Calculated properties

Task: estimate the DFT-r2SCAN result for ThMgAl48Si10 (P4/m).
Answer: enthalpy of formation 0.12 eV per atom

Q: What does DFT-HSE06 give for orthorhombic RbLiO (Pnma, No. 62)?
A: The enthalpy of formation is -1.38 eV per atom.

Q: What does r²SCAN+rVV10 give for KGaTa4Te4 (Immm)?
A: The enthalpy of formation is -0.57 eV per atom.

Q: What does DFT-HSE06 give for cubic double perovskite Ba2MgWO6?
A: The enthalpy of formation is -2.79 eV per atom.

Q: What does r²SCAN+U+rVV10 give for trigonal Ni2SnRe2TeO14 (P3, No. 143)?
A: The enthalpy of formation is -1.56 eV per atom.

Task: estimate the DFT-r2SCAN result for trigonal Rh (P-31m, No. 162).
Answer: enthalpy of formation 0.24 eV per atom

Q: What does DFT-r2SCAN give for tetragonal Ba3Zr3O8 (P4/mmm, No. 123)?
A: The enthalpy of formation is -3.36 eV per atom.

Q: What does r²SCAN+U give for pyrochlore Lu2Sn2O7?
A: The enthalpy of formation is -2.89 eV per atom.

Q: What does DFT-r2SCAN give for ilmenite NiTiO3 (R-3)?
A: The enthalpy of formation is -2.48 eV per atom.
Experiment gives it a formation enthalpy of -1202 kJ/mol, or -2.492 eV/atom (298 K, Kubaschewski's thermochemical tables).

Task: estimate the optB86b-vdW result for tetragonal Re2GaGe2 (I4/mmm, No. 139).
Answer: enthalpy of formation 0.13 eV per atom

Q: What does DFT-r2SCAN give for orthorhombic ZrTi2N3 (Fddd, No. 70)?
A: The enthalpy of formation is -1.89 eV per atom.

Q: What does r²SCAN+rVV10 give for tetragonal AlGeSbO6 (P42nm, No. 102)?
A: The enthalpy of formation is -2.23 eV per atom.